First-principles data

Task: estimate the PBEsol+DMFT at 600 K with a fixed double counting, paramagnetic result for Mn3FeGe2 (Ibam).
Answer: DMFT spectral gap in the paramagnetic state 0.0 eV, maximum instantaneous local moment along a single axis (DMFT) 3.54 μ_B and DMFT persistent local moment 3.34 μ_B

Q: What does PBEsol+DMFT at 600 K with a fixed double counting, paramagnetic give for MoMn2B4 (Immm)?
A: The DMFT spectral gap in the paramagnetic state is 0.0 eV, the maximum instantaneous local moment along a single axis (DMFT) is 2.37 μ_B and the largest dynamically screened local magnetic moment along a single axis in the paramagnetic phase (DMFT) is 1.53 μ_B.

Task: estimate the r2SCAN+DMFT at 600 K with a fixed double counting, paramagnetic result for MnIr4 (I4/m).
Answer: DMFT spectral gap in the paramagnetic state 0.0 eV and maximum instantaneous local moment along a single axis (DMFT) 2.84 μ_B

Task: estimate the PBEsol+DMFT at 600 K with a fixed double counting, paramagnetic result for Ti5Sn3 (P63/mcm).
Answer: DMFT spectral gap in the paramagnetic state 0.0 eV, DMFT mass renormalization 1.32, γ_DMFT per f.u. 22.2 mJ/(mol K²), maximum instantaneous local moment along a single axis (DMFT) 1.70 μ_B and largest dynamically screened local magnetic moment along a single axis in the paramagnetic phase (DMFT) 0.26 μ_B

Q: What does PBEsol+DMFT at 600 K with a fixed double counting, paramagnetic give for La3NiZn3 (Imm2)?
A: The DMFT spectral gap in the paramagnetic state is 0.0 eV, the DMFT mass renormalization is 1.00, the γ_DMFT per f.u. is 14.4 mJ/(mol K²), the maximum instantaneous local moment along a single axis (DMFT) is 0.99 μ_B and the largest dynamically screened local magnetic moment along a single axis in the paramagnetic phase (DMFT) is 0.00 μ_B.

Task: estimate the PBEsol+DMFT at 600 K with a fixed double counting, paramagnetic result for Ti4Ni2As3 (Amm2).
Answer: DMFT spectral gap in the paramagnetic state 0.0 eV, DMFT mass renormalization 1.25, γ_DMFT per f.u. 16.8 mJ/(mol K²), instantaneous local moment (DFT+DMFT) 1.648 μ_B and DMFT persistent local moment 0.16 μ_B

Task: estimate the PBEsol+DMFT at 600 K with a fixed double counting, paramagnetic result for Cr3Ir7 (Amm2) (double counting: fixed, bands: pbesol, kelvin: 600).
Answer: DMFT spectral gap in the paramagnetic state 0.0 eV, DMFT mass renormalization 1.21, γ_DMFT per f.u. 20.3 mJ/(mol K²), largest dynamically screened local magnetic moment along a single axis in the paramagnetic phase (DMFT) 0.40 μ_B and maximum instantaneous local moment along a single axis (DMFT) 2.15 μ_B

Q: What does PBEsol+DMFT at 600 K with a fixed double counting, paramagnetic give for NdFe6Ga6 (Immm) (remark: 4f levels left out; 4f moments left out)?
A: The DMFT spectral gap in the paramagnetic state is 0.0 eV, the maximum instantaneous local moment along a single axis (DMFT) is 2.31 μ_B and the largest dynamically screened local magnetic moment along a single axis in the paramagnetic phase (DMFT) is 1.74 μ_B.

Task: estimate the PBEsol+DMFT at 600 K with a fixed double counting, paramagnetic result for HfCoSi (Pnma).
Answer: DMFT spectral gap in the paramagnetic state 0.0 eV, DMFT mass renormalization 1.25, γ_DMFT per f.u. 7.1 mJ/(mol K²), maximum instantaneous local moment along a single axis (DMFT) 1.41 μ_B and largest dynamically screened local magnetic moment along a single axis in the paramagnetic phase (DMFT) 0.20 μ_B

Task: estimate the PBEsol+DMFT at 600 K with a fixed double counting, paramagnetic result for Fe4CoSiB2 (I4/mcm).
Answer: DMFT spectral gap in the paramagnetic state 0.0 eV, DMFT mass renormalization 2.39, γ_DMFT per f.u. 55.4 mJ/(mol K²), maximum instantaneous local moment along a single axis (DMFT) 1.95 μ_B and largest dynamically screened local magnetic moment along a single axis in the paramagnetic phase (DMFT) 0.97 μ_B

Task: estimate the r2SCAN+DMFT at 600 K, paramagnetic result for La2TiN3 (Immm) (double counting: following, bands: r2scan, kelvin: 600).
Answer: DMFT spectral gap in the paramagnetic state 0.0 eV, DMFT mass renormalization 1.13, γ_DMFT per f.u. 2.0 mJ/(mol K²), DMFT persistent local moment 0.09 μ_B and instantaneous local moment (DFT+DMFT) 1.333 μ_B

Task: estimate the PBEsol+DMFT at 600 K with J = 0.2 eV, paramagnetic result for Ruddlesden-Popper Ba2RuO4 (j: 0.2, double counting: following, bands: pbesol, kelvin: 600).
Answer: DMFT spectral gap in the paramagnetic state 0.0 eV, DMFT mass renormalization 1.49, γ_DMFT per f.u. 15.1 mJ/(mol K²), largest dynamically screened local magnetic moment along a single axis in the paramagnetic phase (DMFT) 0.52 μ_B and maximum instantaneous local moment along a single axis (DMFT) 1.54 μ_B

Q: What does PBEsol+DMFT at 600 K with a fixed double counting, paramagnetic give for Ba2SrIr (Immm)?
A: The DMFT spectral gap in the paramagnetic state is 0.0 eV, the DMFT mass renormalization is 1.01, the γ_DMFT per f.u. is 7.2 mJ/(mol K²), the maximum instantaneous local moment along a single axis (DMFT) is 0.92 μ_B and the largest dynamically screened local magnetic moment along a single axis in the paramagnetic phase (DMFT) is 0.01 μ_B.

Q: What does PBEsol+DMFT at 600 K with a fixed double counting, paramagnetic give for NbNiB2 (Pnma)?
A: The DMFT spectral gap in the paramagnetic state is 0.0 eV, the DMFT mass renormalization is 1.18, the γ_DMFT per f.u. is 2.7 mJ/(mol K²), the maximum instantaneous local moment along a single axis (DMFT) is 1.68 μ_B and the largest dynamically screened local magnetic moment along a single axis in the paramagnetic phase (DMFT) is 0.08 μ_B.

Q: What does PBEsol+DMFT at 600 K with a fixed double counting, paramagnetic give for BaNi2Ga5 (Immm)?
A: The DMFT spectral gap in the paramagnetic state is 0.0 eV, the DMFT mass renormalization is 1.09, the γ_DMFT per f.u. is 6.3 mJ/(mol K²), the maximum instantaneous local moment along a single axis (DMFT) is 0.97 μ_B and the largest dynamically screened local magnetic moment along a single axis in the paramagnetic phase (DMFT) is 0.04 μ_B.

Task: estimate the PBEsol+DMFT at 600 K with no U on the anions, paramagnetic result for MnSnF4 (P-1) (double counting: following, bands: pbesol, kelvin: 600).
Answer: DMFT spectral gap in the paramagnetic state 3.06 eV, largest dynamically screened local magnetic moment along a single axis in the paramagnetic phase (DMFT) 4.85 μ_B and maximum instantaneous local moment along a single axis (DMFT) 4.87 μ_B

Task: estimate the PBEsol+DMFT at 600 K with a fixed double counting, paramagnetic result for L12 Fe3Ga (Pm-3m) (double counting: fixed, bands: pbesol, kelvin: 600).
Answer: DMFT spectral gap in the paramagnetic state 0.0 eV, largest dynamically screened local magnetic moment along a single axis in the paramagnetic phase (DMFT) 1.75 μ_B and maximum instantaneous local moment along a single axis (DMFT) 2.31 μ_B

Task: estimate the PBEsol+DMFT at 600 K with a fixed double counting, paramagnetic result for ScCo2Si2 (I4/mmm) (double counting: fixed, bands: pbesol, kelvin: 600).
Answer: DMFT spectral gap in the paramagnetic state 0.0 eV, DMFT mass renormalization 1.20, γ_DMFT per f.u. 7.8 mJ/(mol K²), DMFT persistent local moment 0.12 μ_B and instantaneous local moment (DFT+DMFT) 1.351 μ_B

Task: estimate the r2SCAN+DMFT at 600 K with J = 1 eV and a fixed double counting, paramagnetic result for Mn2VGe (Fm-3m) (j: 1.0, double counting: fixed, kelvin: 600).
Answer: DMFT spectral gap in the paramagnetic state 0.0 eV, largest dynamically screened local magnetic moment along a single axis in the paramagnetic phase (DMFT) 2.29 μ_B and maximum instantaneous local moment along a single axis (DMFT) 2.95 μ_B

Task: estimate the PBEsol+DMFT at 600 K with a fixed double counting, paramagnetic result for Cr2C (Pbcn) (double counting: fixed, bands: pbesol, kelvin: 600).
Answer: DMFT spectral gap in the paramagnetic state 0.0 eV, DMFT mass renormalization 1.33, γ_DMFT per f.u. 7.1 mJ/(mol K²), largest dynamically screened local magnetic moment along a single axis in the paramagnetic phase (DMFT) 0.23 μ_B and maximum instantaneous local moment along a single axis (DMFT) 1.94 μ_B

Task: estimate the r2SCAN+DMFT at 600 K with a fixed double counting, paramagnetic result for Cu2Sb-type MnAlGe (P4/nmm).
Answer: DMFT spectral gap in the paramagnetic state 0.0 eV, maximum instantaneous local moment along a single axis (DMFT) 2.59 μ_B and largest dynamically screened local magnetic moment along a single axis in the paramagnetic phase (DMFT) 1.97 μ_B
When MnAlGe (P4/nmm) is measured, the band gap is 0 eV (metallic, no gap).

Task: estimate the r2SCAN+DMFT at 600 K, paramagnetic result for MnPdGe (P-62m) (double counting: following, bands: r2scan, kelvin: 600).
Answer: DMFT spectral gap in the paramagnetic state 0.0 eV, largest dynamically screened local magnetic moment along a single axis in the paramagnetic phase (DMFT) 3.96 μ_B and maximum instantaneous local moment along a single axis (DMFT) 4.09 μ_B

Q: What does PBEsol+DMFT at 600 K, paramagnetic give for ZrTaN3 (Ibca) (double counting: following, bands: pbesol, kelvin: 600)?
A: The DMFT spectral gap in the paramagnetic state is 1.8 eV, the DMFT persistent local moment is 0.07 μ_B and the instantaneous local moment (DFT+DMFT) is 1.428 μ_B.

Q: What does PBEsol+DMFT at 600 K with a fixed double counting, paramagnetic give for FeNi3Al2 (P-3m1) (double counting: fixed, bands: pbesol, kelvin: 600)?
A: The DMFT spectral gap in the paramagnetic state is 0.0 eV, the largest dynamically screened local magnetic moment along a single axis in the paramagnetic phase (DMFT) is 2.41 μ_B and the maximum instantaneous local moment along a single axis (DMFT) is 2.64 μ_B.

Q: What does PBEsol+DMFT at 600 K with a fixed double counting, paramagnetic give for Hf2Ta2C3 (R-3m) (double counting: fixed, bands: pbesol, kelvin: 600)?
A: The DMFT spectral gap in the paramagnetic state is 0.0 eV, the DMFT mass renormalization is 1.03, the γ_DMFT per f.u. is 3.9 mJ/(mol K²), the largest dynamically screened local magnetic moment along a single axis in the paramagnetic phase (DMFT) is 0.00 μ_B and the maximum instantaneous local moment along a single axis (DMFT) is 1.62 μ_B.

Task: estimate the PBEsol+DMFT at 600 K, paramagnetic result for MgPd8 (I4/mmm) (double counting: following, bands: pbesol, kelvin: 600).
Answer: DMFT spectral gap in the paramagnetic state 0.0 eV, DMFT mass renormalization 1.10, γ_DMFT per f.u. 19.2 mJ/(mol K²), largest dynamically screened local magnetic moment along a single axis in the paramagnetic phase (DMFT) 0.07 μ_B and maximum instantaneous local moment along a single axis (DMFT) 0.62 μ_B

Task: estimate the r2SCAN+DMFT at 600 K with a fixed double counting, paramagnetic result for BaCo2Al9 (P6/mmm).
Answer: DMFT spectral gap in the paramagnetic state 0.0 eV, DMFT mass renormalization 1.06, maximum instantaneous local moment along a single axis (DMFT) 1.25 μ_B and largest dynamically screened local magnetic moment along a single axis in the paramagnetic phase (DMFT) 0.00 μ_B
When BaCo2Al9 (P6/mmm) is measured, the band gap is 0 eV (hexagonal BaFe2Al9 type, metallic, no gap).

Q: What does r2SCAN+DMFT at 600 K with a fixed double counting, paramagnetic give for Ti3SnO (Pm-3m) (double counting: fixed, bands: r2scan, kelvin: 600)?
A: The DMFT spectral gap in the paramagnetic state is 0.0 eV, the DMFT persistent local moment is 0.52 μ_B and the instantaneous local moment (DFT+DMFT) is 1.662 μ_B.

Task: estimate the PBEsol+DMFT at 600 K with a fixed double counting, paramagnetic result for Ta5NiRu6 (Immm).
Answer: DMFT spectral gap in the paramagnetic state 0.0 eV, DMFT mass renormalization 1.11, γ_DMFT per f.u. 18.0 mJ/(mol K²), instantaneous local moment (DFT+DMFT) 1.493 μ_B and DMFT persistent local moment 0.08 μ_B

Task: estimate the r2SCAN+DMFT at 600 K with a fixed double counting, paramagnetic result for Ti2CuSi4 (Cmcm).
Answer: DMFT spectral gap in the paramagnetic state 0.0 eV, DMFT mass renormalization 1.10, γ_DMFT per f.u. 4.9 mJ/(mol K²), maximum instantaneous local moment along a single axis (DMFT) 1.63 μ_B and largest dynamically screened local magnetic moment along a single axis in the paramagnetic phase (DMFT) 0.10 μ_B

Q: What does r2SCAN+DMFT at 600 K with a fixed double counting, paramagnetic give for Mn3N (P6322)?
A: The DMFT spectral gap in the paramagnetic state is 0.0 eV, the instantaneous local moment (DFT+DMFT) is 3.185 μ_B and the DMFT persistent local moment is 2.77 μ_B.

Q: What does r2SCAN+DMFT at 600 K with a fixed double counting, paramagnetic give for Hf4NiSi (P4/mcc)?
A: The DMFT spectral gap in the paramagnetic state is 0.0 eV, the DMFT mass renormalization is 1.01, the γ_DMFT per f.u. is 12.1 mJ/(mol K²), the maximum instantaneous local moment along a single axis (DMFT) is 1.02 μ_B and the largest dynamically screened local magnetic moment along a single axis in the paramagnetic phase (DMFT) is 0.00 μ_B.